Calculated properties

## YInAlN3 in Imm2
MACE-MPA-0 (machine-learned potential) results
softest optical mode frequency at q = 0 (negative if unstable): -283.5 cm⁻¹

## IrMnNbNi in Pmm2, uniaxial [100] strain of -0.5%
DFT (PBEsol) results
longest Mn bond length in the first coordination shell: 2.742 Å
average Poisson strain: 0.112 %

## BaCPd2Te in P4mm
DFT (PBEsol) results
volume: 20.6 Å³/atom

## AlAsGa2P2 in Imm2
DFT (PBEsol) results
softest optical mode frequency at q = 0 (negative if unstable): 93.38 cm⁻¹

## Au5Rb in P6/mmm
DFT-LDA results
DOS near EF (about ±0.2 eV): 0.206 states/eV per atom

## Bi3SbSeTe5 in Pm, -1.6% uniaxial strain along [100]
PBE0@PBE results
calculated energy band gap: 1.04 eV

## AgSbSe2 in P3m1
SevenNet-l3i5 (machine-learned potential) results
volume: 31.4 Å³/atom

## Cd2SSe in P3m1
MACE-MPA-0 (machine-learned potential) results
remark: without LO-TO splitting
highest Γ-point phonon frequency: 239 cm⁻¹

## Si6TiV2 in C222
PET-OMAD-S (machine-learned potential) results
softest optical mode frequency at q = 0 (negative if unstable): 138.5 cm⁻¹

## AgCrTe2 in R3m, +1% biaxial strain parallel to (0001)
SevenNet-l3i5 (machine-learned potential) results
energy relative to the unstrained structure: 1.091 meV per atom
mean biaxial stress (tension positive): 0.666 GPa

## O4TiZr in P-4m2
DFT (PBEsol) results
remark: doubtful
CBM effective mass: 1.00 m_e

## GeSbScTe4 in I-4m2, (001) biaxial strain, ε∥ = +1.5%, ε⊥ = 0
DFT (PBE) results
remark: doubtful
energy relative to the unstrained structure: 5.375 meV per atom

## BGaN4Sc2 in Pm, in the unit cell of GaAl2BN4
r2SCAN meta-GGA results
calculated minimum direct band gap: 3.114 eV

## O5TiW in I4mm, under 4 GPa
vdW-DF-cx results
calculated minimum direct band gap: 0.724 eV

## Ge
vdW-DF2 results
volume: 27.1 Å³/atom
lab value: volume = 22.64 Å³/atom (298 K, diffraction)

## AgPd6AuSn4 in P-3m1
PET-MAD-S 1.6 (machine-learned potential) results
softest optical mode frequency at q = 0 (negative if unstable): 27.32 cm⁻¹

## CdS4SeZn4 in R3m
DFT (PBEsol) results
volume: 20.9 Å³/atom

## NbSi6W2 in C222, uniaxial [100] strain of +3%
PW91 results
DOS near EF (about ±0.2 eV): 0.252 states/eV per atom

## N2TiZr in R-3m
DFT-LDA results
enthalpy of formation: -2.21 eV per atom

## MgS2Sn in P4/mmm
DFT (PBE) results
bulk modulus K: 60 GPa

## RbAg7Fe2O6 in C2/m
PBE+U results
enthalpy of formation: -0.63 eV per atom

## Pb4SSe3 in P4/mmm, uniaxial [001] strain of -3%
DFT (PBE) results
remark: without LO-TO splitting
highest Γ-point phonon frequency: 196 cm⁻¹

## TeZn
DFT (PBEsol) results
volume: 27.9 Å³/atom
lab value: volume = 28.22 Å³/atom (diffraction)

## MoN2W in P3m1
DFT (PBE) results
lattice parameter along the a axis: 2.857 Å
c-axis length: 22.95 Å
density ρ: 12.60 g/cm3
mean nearest-neighbour distance: 2.178 Å

## Ga4PSb3 in P-43m
r2SCAN meta-GGA results
volume: 26.5 Å³/atom

## Al3CuNi in I4mm
DFT (PBEsol) results
volume: 13.2 Å³/atom

## HfO6PbSr2 in P4/mmm
r2SCAN meta-GGA results
remark: doubtful
orientationally averaged effective hole mass (harmonic average): 1.253 m_e

## Fe6NiPd in P4/mmm
DFT (PBEsol) results
density ρ: 8.861 g/cm3
mean nearest-neighbour distance: 2.462 Å
lattice parameter along the a axis: 3.903 Å
c-axis length: 6.154 Å
average Pd-site bond length (14 nearest neighbors): 2.675 Å

## InAgO in Cmme
PBE+D3 results
enthalpy of formation: -0.32 eV per atom

## AlInO3 in Pm-3m
DFT (PBE) results
softest optical mode frequency at q = 0 (negative if unstable): -298.8 cm⁻¹

## Nb4InC3 in P63/mmc, -0.8% uniaxial strain along [0001]
DFT (PBEsol) results
lattice parameter along the a axis: 3.146 Å
c-axis length: 24.55 Å
density ρ: 8.250 g/cm3
mean nearest-neighbour distance: 2.285 Å
minimum distance from C to its nearest neighbors: 2.149 Å
longest C bond length in the first coordination shell: 2.243 Å

## Ba4O5Pb in I4/mmm
SevenNet-0 (machine-learned potential) results
Voigt–Reuss–Hill shear modulus: 30.36 GPa
E_VRH: 78.86 GPa
C11: 103.3 GPa
C12: 48.05 GPa
C13: 44.13 GPa
C33: 108.7 GPa